Computed values

Sc5Ni3 (P4/mmm, no. 123) by HSEsol+SOC => volume 17.8 Å³ per atom
NH4At (Imm2), -1% biaxial strain in the (001) plane by PBEsol => volume 16.7 Å³ per atom
trigonal elemental selenium by rVV10 => volume 26.8 Å³ per atom [measured: volume 27.26 Å³/atom (diffraction)]
Pd3InCu2 (P-3m1, no. 164) by PBEsol => volume 14.7 Å³ per atom
B11 TiAu, ε_[001] = +2.4%, uniaxial by PBEsol => volume 16.5 Å³ per atom [measured: unstrained TiAu (Pm-3m): volume 17.23 Å³/atom (diffraction)]
Hf2Mo3VC6 (P3m1, no. 156) by r²SCAN => volume 10.7 Å³ per atom
NiCu (Pm-3m, no. 221) by HISS => volume 11.5 Å³ per atom
Zr6Sn2O (P-3m1, no. 164) by MACE-MPA-0 (machine-learned potential) => volume 20.0 Å³ per atom
MgWPd6 (P4/mmm, no. 123) by HSE06 => volume 14.9 Å³ per atom
Pb2CdI6 (P-31m) by rev-vdW-DF2 => volume 42.4 Å³ per atom
Mo2WTiSi4 (Pmm2) by PBEsol => volume 14.5 Å³ per atom
Co4AlIn2Ge (Pmmm, no. 47) by GAM => volume 13.7 Å³ per atom
NaLiMgS2 (P3m1) by r2SCAN+D3(BJ) => volume 18.8 Å³ per atom
fluorite-type PtSn2 (Fm-3m), +1% biaxial strain in the (111) plane by PBEsol => volume 22.6 Å³ per atom [measured: unstrained PtSn2 (Fm-3m): volume 22.25 Å³/atom (diffraction)]
In2Ga3NAs4 (R3m, no. 160), (0001) biaxial strain, ε = +3% by r²SCAN => volume 23.3 Å³ per atom
NiY2GeO6 (R-3) by PBEsol+U => volume 10.8 Å³ per atom
In2AlGaSSe3 (Cm, no. 8) by PET-OMat-S+D3(BJ) (machine-learned potential) => volume 25.9 Å³ per atom
Ba2PdH4 (I4/mmm, no. 139) by PBEsol => volume 16.9 Å³ per atom
KAgZn3O4 (Cm) by r2SCAN+rVV10 => volume 13.3 Å³ per atom
TiCoIrSn (I-4m2) by AM05 => volume 14.5 Å³ per atom
scheelite lanthanum orthoniobate by HSE06 => volume 14.1 Å³ per atom [measured: LaNbO4 (C2/c): volume 13.85 Å³/atom (diffraction)]
ZrTiAg (I4mm, no. 107) by r2SCAN+SOC => volume 19.1 Å³ per atom
As4O7 (P-1, no. 2) by r²SCAN => volume 13.5 Å³ per atom
ReWSe3Te (P3m1, no. 156) by BEEF-vdW => volume 23.0 Å³ per atom